DFT results

Compound, Symmetry, Case, Theory, Calculated band gap [eV], measured
LaNbO₄ (lanthanum niobate), F4̄3m, -, DFT-r2SCAN, 5.1, "LaNbO4 (monoclinic fergusonite, C2/c): band gap 4.35 eV (powder, UV-vis diffuse reflectance)"
Ba1 O8 Pd1 V2, P3̄, (112̄0) plane strained biaxially by +1%, DFT-HSE06, 3.3, -
3R-niobium disulphide, R3m, +2.25% shear deformation between [112̄0] and [11̄00], LDA (VWN), 0.0, "unstrained NbS2 (phase not stated): band gap 0 eV (a metal, no gap)"
B2 O6 Pt1 Sr1, R3̄, at a pressure of 6 GPa, HLE16, 2.3, -